Q: What does DFT (PBEsol) give for B19 MoIr (Pmma) (-3% [001] uniaxial strain)?
A: The volume is 14.3 Å³/atom.
Experimentally, unstrained MoIr (Pmma) has a volume of 14.64 Å³/atom (diffraction).

Q: What does r2SCAN-L give for Sc2ZnAl3 (R-3m) (+0.75% (0001) biaxial strain)?
A: The volume is 17.6 Å³/atom.